{"formula": "AsSBr", "sg": "P-1, triclinic", "xc": "PET-OMat-S+D3(BJ) (machine-learned potential)", "formation energy per atom [eV atom⁻¹]": -0.5}
{"formula": "HgBe3S4", "sg": "Cmmm, orthorhombic", "xc": "HSE", "formation energy per atom [eV atom⁻¹]": -0.3}
{"formula": "ordered Ba0.25Sr0.5Ca0.25O", "sg": "Cmmm, orthorhombic", "xc": "HSE", "formation energy per atom [eV atom⁻¹]": -2.7}
{"formula": "PbSnCu4S6", "sg": "Cm, monoclinic", "xc": "GGA-PBEsol", "mean atomic volume [A^3/atom]": 20}
{"formula": "Cd4BeSeTe4", "sg": "I-4m2", "xc": "HSE", "ρ [g cm⁻³]": 5.579, "average distance from each atom to its closest neighbor [Å]": 2.689, "unit-cell parameter a [Å]": 4.412, "c [Å]": 32.05, "mean distance between the beryllium site and the 4 closest atoms [Å]": 2.541}
{"formula": "brownmillerite In2Ba2O5", "case": "under biaxial strain of +1% in the (001) plane", "xc": "MS-B86bl", "strain energy [meV per atom]": 1.535, "mean in-plane stress σ_∥ (positive = tensile) [GPa]": 1.671}
{"formula": "ordered Cd0.75Zn0.25S0.5Te0.5", "sg": "P3m1, trigonal", "case": "pressurized to 6 GPa", "xc": "HSE", "lowest Γ-point phonon frequency excluding acoustic modes (imaginary reported as negative) [cm⁻¹]": 15.75}
{"formula": "Mo2N", "sg": "I41/amd", "xc": "HSE", "mean atomic volume [A^3/atom]": 12, "experiment": "volume 11.76 Å³/atom (diffraction)"}
{"formula": "stannite CdCu2SiTe4", "sg": "I-42m, tetragonal", "case": "under biaxial strain of +1.5% in the (001) plane", "xc": "r²SCAN", "lowest Γ-point phonon frequency excluding acoustic modes (imaginary reported as negative) [cm⁻¹]": 44.81}
{"formula": "Ni3PtSi2", "sg": "P4mm, tetragonal", "xc": "GGA-PBEsol", "electrical resistivity at 300 K [micro-ohm cm]": 17}
{"formula": "CdHfN2", "sg": "I41/amd", "case": "on the lattice of MgHfN2", "xc": "r²SCAN", "remark": "without LO-TO splitting", "highest Γ-point phonon frequency [cm⁻¹]": 628}
{"formula": "ordered Ba0.5Sr0.5HfO3", "sg": "R3, rhombohedral", "xc": "SevenNet-l3i5 (machine-learned potential)", "formation energy per atom [eV atom⁻¹]": -3.3}
{"formula": "CdLiKS2", "sg": "I-4m2, tetragonal", "xc": "LDA", "directional harmonic mean hole mass ⟨1/m_h*⟩⁻¹ [m₀]": 0.544}
{"formula": "LaLuCo2Si2", "sg": "Imma", "case": "-1.2% uniaxial strain along [100]", "xc": "HSE", "remark": "doubtful", "theoretical bandgap [eV]": 0.2}
{"formula": "tetragonal LiBO2", "xc": "HSE", "theoretical smallest direct gap [eV]": 9.277, "experiment": "LiBO2 (P21/c): optical gap 7.56 eV (vacuum-UV transmission cutoff)"}
{"formula": "Fe2Ta2TeSe5", "sg": "Pm", "xc": "r²SCAN", "remark": "not the ground state; doubtful: it includes the strain energy of another functional's geometry", "formation energy per atom [eV atom⁻¹]": -0.6}